Q: What does HSE06@PBE give for an ordered Cd₀.₅Hg₀.₅S(112̄0) slab (No. 156) (film thickness 4.2 Å)?
A: The calculated Eg^dir is 2.734 eV.

Task: estimate the optB88-vdW result for ordered Al₁.₅In₀.₅SbBi (No. 42).
Answer: DOS near EF (about ±0.4 eV) 0.264 states/eV per atom

Q: What does PW91 give for Si₅Sn (No. 44)?
A: The calculated Eg^dir is 0.586 eV.

Task: estimate the SevenNet-l3i5+D3(BJ) (machine-learned potential) result for AlAsGa₅P₅ (No. 1).
Answer: average volume per atom 21 Å^3/atom

Q: What does GGA-PBE give for a neutral lithium monovacancy (VLi) (site 2 of 2) in CuLi₂MoO₈W (No. 1) (supercell size: 26 atoms)?
A: The calculated width of the largest electronic gap close to EF is 1.503 eV and the calculated HOMO-LUMO energy gap ΔEHL is 0.019 eV.

Task: estimate the GGA-PBE result for a (100)-oriented surface of bismuth oxyselenide (Bi₂O₂Se) (No. 139) (film thickness 5.9 Å).
Answer: work function Φ 4.3 eV

Q: What does GGA-PBE give for phosphorus substituting for arsenic (PAs) (site 2 of 6) in As₃GaIn₂ (No. 156) (substitution level 1/18) (remark: doubtful: it includes the strain energy of another functional's geometry)?
A: The substitution energy E_sub is -0.1 eV.

Task: estimate the rigid-ion Morse (force field) result for ordered Zr₀.₅Ti₀.₅O₂ (No. 119).
Answer: average volume per atom 13 Å^3/atom

Q: What does MACE-MPA-0 (machine-learned potential) give for Li₂Si₃Zn (No. 156)?
A: The modulus of rigidity (Hill average) is 28.45 GPa, the VRH Young's modulus is 75.09 GPa, the elastic stiffness c11 is 104.8 GPa, the elastic stiffness c12 is 62.02 GPa, the elastic stiffness c13 is 44.39 GPa and the elastic stiffness c33 is 114.2 GPa.

Task: estimate the GGA-PBEsol result for GaIn₂Sb₃ (No. 156).
Answer: lattice constant a 4.504 Å, lattice constant c 11.05 Å, mass per unit volume 5.685 g cm⁻³, ⟨dNN⟩ 2.729 Å and shortest interatomic contact 2.649 Å

Q: What does GGA-PBE give for neutral antisite cadmium on the antimony sublattice (CdSb) (next to 3 Cd and 1 Sn) in CdSb₂Sn (No. 160) (vs. pure elements, 28 atoms/cell) (remark: doubtful: it includes the strain energy of another functional's geometry)?
A: The formation energy E_f is 0.6 eV.

Task: estimate the HSE03 result for a 2D sheet of Bi₂GeSe₂Te₂ (No. 160) (1 ML) (remark: doubtful).
Answer: valence band maximum below the vacuum level 6.2 eV

Q: What does HSE03 give for a silicon-III(001) slab (H-capped slab of thickness 10.0 Å)?
A: The calculated Eg^dir is 0.881 eV.
In experiments on bulk Si (Ia-3), the band gap is 0.03 eV (far-infrared transmission).

Task: estimate the GGA-PBEsol result for Ta substituting for Os in OsO2 (P42/mnm) (1 in 8).
Answer: lattice constant a 4.533 Å, lattice constant c 3.151 Å, ⟨d⟩ from the doped site to its 6 NNs 2.024 Å and per-atom volume change ΔV/V0 1.403 %

Task: estimate the GGA-PBE result for tetragonal ZrOS (P4/nmm).
Answer: formation enthalpy -2.5 eV per atom

Task: estimate the r²SCAN result for ordered Mg₀.₇₅Zn₀.₂₅F₂ (No. 71).
Answer: formation enthalpy -3.5 eV per atom

Q: What does HSE06@PBE give for Cd3ZnTe4 (Amm2)?
A: The calculated width of the largest electronic gap close to EF is 1.361 eV and the calculated HOMO-LUMO energy gap ΔEHL is 1.361 eV.

Task: estimate the GGA-PBE result for silver substituting for zinc (AgZn) in zinc germanium nitride (ZnGeN₂) (No. 160) (doped with 14.3% silver).
Answer: net spin magnetisation per cell 0.938 μ_B and largest atomic spin magnetic moment 0.145 μ_B

Task: estimate the GGA-PBE result for boron substituting for carbon (BC) (next to 3 Nb and 3 Ti) in Al₂C₂Nb₃Ti (No. 156) (substitution level 1/8).
Answer: DOS near EF (about ±0.4 eV) 0.363 states/eV per atom

Task: estimate the SevenNet-l3i5 (machine-learned potential) result for neutral interstitial hydrogen (Hᵢ) in ordered CdS₀.₅Te₀.₅ (No. 160) (vs. pure elements, 28 atoms/cell).
Answer: formation energy E_f 0.5 eV

Task: estimate the WC result for the (0001) surface of Cr2CN (P-3m1) (8.1 Å film).
Answer: total magnetic moment per atom 0.0 μ_B/atom

Task: estimate the GGA-PBE result for an ordered NaLiTe₀.₅Se₀.₅(112̄0) slab (No. 160) (film thickness 9.4 Å).
Answer: valence band maximum below the vacuum level 4.3 eV

Q: What does r²SCAN give for B2 AlRu (Pm-3m)?
A: The DOS near EF (about ±0.4 eV) is 0.698 states/eV per atom, the modulus of rigidity (Hill average) is 117.3 GPa, the VRH Young's modulus is 299.1 GPa, the elastic stiffness c11 is 346.9 GPa, the elastic stiffness c12 is 158.4 GPa and the elastic stiffness c44 is 135.9 GPa.
In experiments on it, the shear modulus is 106 GPa (polycrystal, experimental column of Table 8) and the Young's modulus is 267 GPa.

Q: What does GGA-PBE give for AlAsGaInSb₂ (No. 8)?
A: The mean interatomic distance between gallium and its 4 nearest neighbouring atoms is 2.632 Å and the mean interatomic distance between indium and its 4 nearest neighbouring atoms is 2.770 Å.

Q: What does MACE-MPA-0 (machine-learned potential) give for FeS₂Zr₆ (No. 189)?
A: The formation enthalpy is -0.7 eV per atom.

Q: What does GGA-PBE give for a neutral O interstitial in NbPO5 (P4/nmm) (28-atom cell, from the pure elements) (remark: doubtful: it includes the strain energy of another functional's geometry)?
A: The formation energy E_f is 2.0 eV.

Q: What does GGA-PBEsol give for Cl substituting for O in NiO (R-3m) (1 in 14)?
A: The lattice constant a is 2.961 Å, the lattice constant c is 7.170 Å, the ⟨d⟩ from the doped site to its 6 NNs is 2.239 Å and the per-atom volume change ΔV/V0 is 3.837 %.

Q: What does HSE06+D3(BJ) give for θ-aluminum oxide?
A: The calculated Eg^dir is 6.456 eV.
In experiments on Al2O3 (sapphire, R-3c), the band gap is 9.0 eV (300 K).

Task: estimate the PBE+D3 result for GeN₄Si₂ (No. 11).
Answer: calculated width of the largest electronic gap close to EF 3.922 eV and calculated HOMO-LUMO energy gap ΔEHL 3.922 eV

Q: What does GGA-PBEsol give for a CuS₃Ta(001) slab (No. 62) (film thickness 17.5 Å)?
A: The ⟨dNN⟩ is 2.267 Å, the height difference between the highest and lowest nuclei in the film is 15.48 Å and the shortest interatomic contact is 2.244 Å.

Q: What does GGA-PBE give for ordered Cd₀.₂Hg₀.₂Zn₀.₆S (No. 8)?
A: The calculated width of the largest electronic gap close to EF is 0.875 eV and the calculated HOMO-LUMO energy gap ΔEHL is 0.875 eV.

Q: What does GGA-PBEsol give for the (111) surface of ceria (CeO2) (Fm-3m) (9.5 Å film) (remark: doubtful: it includes the strain energy of another functional's geometry)?
A: The E_surf is 0.9 J/m^2.
As measured, CeO2 (Fm-3m) has a mean surface energy of 1.16 J/m² (surface enthalpy, anhydrous surface, averaged over facets, calorimetry on nanoparticles).